Computed values

When Mo3S3Se2Te in P3m1 (+0.8% uniaxial strain along [1-100]) is calculated with HSE06+D3(BJ), the average volume per atom is 18 Å³ per atom.

When Sc3Ni6ZnIn2 in Immm is calculated with r²SCAN+rVV10, the average volume per atom is 14 Å³ per atom.

When tetragonal tin monophosphide is calculated with DFT-LDA, the average volume per atom is 21 Å³ per atom.

When Ta2RuRh in Fm-3m is calculated with SCAN, the average volume per atom is 16 Å³ per atom.

We ran HISS on NbAuLi in #67 and found that its average volume per atom is 17 Å³ per atom.

Experiment gives Cu3AsS4 (Pmn21) at ambient pressure a volume of 18.37 Å³/atom (diffraction). We ran r²SCAN on Cu3AsS4 in #215 (at 0.5 GPa) and found that its average volume per atom is 18 Å³ per atom.

When BaAu2Si in Pmmn is calculated with GGA-PBEsol, the average volume per atom is 24 Å³ per atom.

When elpasolite Cs2KScCl6 in #225 is calculated with r²SCAN0, the average volume per atom is 32 Å³ per atom.